DFT results

| Crystal | Symmetry | Method | Remark | Result | experimental value |
|---|---|---|---|---|---|
| cesium iridium sulfide CsIrS2 | P6_3/mmc | DFT (r2SCAN) | - | net magnetic moment 0.00 μB per atom | - |
| LiCePd2P2 | P-3m1 | DFT (r2SCAN) | - | formation energy -1.04 eV per atom | - |
| YNiTe4 | P4/nmm | r²SCAN+rVV10, for the best-conducting or the mean polarisation | - | energy of the lowest plasmon for the best-conducting or the mean polarisation 17.19 eV | - |
| praseodymium ruthenium rhodium boride Pr2Ru3Rh3B4 | P6/mmm | r²SCAN+rVV10 | - | spin polarisation of the current, negative for the minority spin 0.0 %; root-mean-square Fermi velocity 3.88 10⁵ m/s; lowest plasma frequency of any direction 2.40 eV; resistivity times mean free path 16.7 10⁻¹⁶ Ω m²; resistivity times mean free path, along the best axis 8.4 10⁻¹⁶ Ω m²; resistivity times mean free path, along the worst axis 33.2 10⁻¹⁶ Ω m² | - |
| Zr2B2Se | P6_3/mmc | r²SCAN+rVV10 | - | volume 13.8 Å³ per atom | - |
| calcium yttrium scandium silicide CaY3ScSi3 | P-31m | DFT (r2SCAN) | - | spin polarisation of the current, negative for the minority spin 0.0 %; lowest plasma frequency of any direction 0.97 eV; highest plasma frequency of any direction 1.13 eV; resistivity times mean free path 75.0 10⁻¹⁶ Ω m²; resistivity times mean free path, along the best axis 70.2 10⁻¹⁶ Ω m²; resistivity times mean free path, along the worst axis 87.0 10⁻¹⁶ Ω m² | - |
| bismuth tin telluride BiSn2Te2 | R-3m | DFT (r2SCAN) | - | share of sunlight that a flat surface absorbs 19 %; plasmonic quality −ε1/ε2 at 300 nm 2.00; reflectance at 300 nm 72 %; transmittance of daylight through a film 10 nm thick 20 % | - |
| rock-salt ZrS | - | r²SCAN+rVV10 | - | volume 17.7 Å³ per atom | ZrS (P4/nmm): volume = 19.88 Å³/atom (diffraction) |
| Ti-Rh-Ag compound Ti4RhAg | P4/mmm | DFT (r2SCAN) | - | phonon-limited resistivity at 300 K along the best direction in r2SCAN 20.40 μΩ cm | - |
| Cd5(BO3)3F | Cm | DFT (r2SCAN) | - | net magnetic moment 0.00 μB per atom | - |
| La2GeBr2 | R-3m | HSE06+D3 | - | calculated band gap 0.69 eV | - |
| cesium thallium iridium bromide Cs2TlIrBr6 | Fm-3m | DFT (PBEsol) | - | volume 33.7 Å³ per atom | - |
| WMo2Te2O15 | Cc | DFT (r2SCAN) | - | net magnetic moment 0.00 μB per atom | - |
| YAl2Si2 | P-3m1 | phonons alone in PBEsol, at 300 K | - | mean free path of electrons at 300 K 12.5 nm | - |
| Cu3Ge4As7 | C2 | DFT (r2SCAN) | - | calculated band gap 0.00 eV | - |
| potassium telluride K2Te2 | Immm | r²SCAN+rVV10 | - | volume 43.1 Å³ per atom | K2Te2 (P63/mmc): volume = 42.70 Å³/atom (diffraction) |
| Hg6(PF6)Te4F3 | I4/m | DFT (r2SCAN) | - | calculated band gap 2.55 eV | - |
| K4B10O15(OH)4 | C2/c | HSE06, on the structure from r²SCAN | - | electronic permittivity in HSE06 2.29 | - |
| CsIBr2 | R-3m | rev-vdW-DF2 | - | net magnetic moment 0.00 μB per atom | - |
| CsSn2Br5 | I4/mcm | r²SCAN+rVV10 | - | quadrupole splitting of ¹¹⁹Sn 1.18 mm/s | - |
| RbNaHF | P4/nmm | the Bethe-Salpeter equation (on r²SCAN's bands) | - | binding energy of the lowest singlet exciton by the Bethe-Salpeter equation 1.415 eV; height of the first bright exciton above the lowest singlet 0.000 meV; total oscillator strength of the first bright exciton 5.78 per nm³; best-polarised oscillator strength of the first bright exciton 8.7 per nm³; height of the lowest singlet exciton above the lowest triplet 516.6 meV | - |
| SnTaNF4 | P4 | DFT (r2SCAN) | - | density 5.72 g/cm³; energy above competing phases 207 meV/atom; cohesive energy 5.11 eV/atom | - |
| potassium palladium hydride K2PdH2 | Fdd2 | DFT (r2SCAN) | - | volume 23.1 Å³ per atom | - |
| Ca-La-Mg compound CaLaMg2 | Fm-3m | DFT (PBEsol) | - | density 3.14 g/cm³; states at Fermi level 1.10 per eV per atom | - |
| Pd-Au compound PdAu | P-6m2 | DFT (r2SCAN) | - | density 15.51 g/cm³; energy above competing phases 63 meV/atom; cohesive energy 3.81 eV/atom; states at Fermi level 0.57 per eV per atom | - |
| LiB2CN | Pmma | r²SCAN+rVV10 | - | energy above competing phases 58 meV/atom | - |
| Ru3OsSi4 | Im-3m | DFT (r2SCAN) | - | density 10.11 g/cm³; energy above competing phases 16 meV/atom; cohesive energy 6.28 eV/atom; states at Fermi level 0.12 per eV per atom | - |
| BaSeO4 | I4_1/a | DFT (r2SCAN) | - | density 4.88 g/cm³; energy above competing phases 23 meV/atom; cohesive energy 4.51 eV/atom | - |
| lithium thallium oxide LiTlO2 | R-3m | hybrid DFT (HSE06) | - | calculated band gap 2.05 eV | - |
| DyCu2S2I | P-3m1 | DFT (r2SCAN) | 4f moments left out | net magnetic moment 0.00 μB per atom | - |
| magnesium iridium germanide Mg2Ir3Ge | P6_3/mmc | linear response in PBEsol | - | electron-phonon coupling λ 1.53 | - |
| SrBi2Te4 | R-3m | DFT (r2SCAN) | - | volume 37.0 Å³ per atom | - |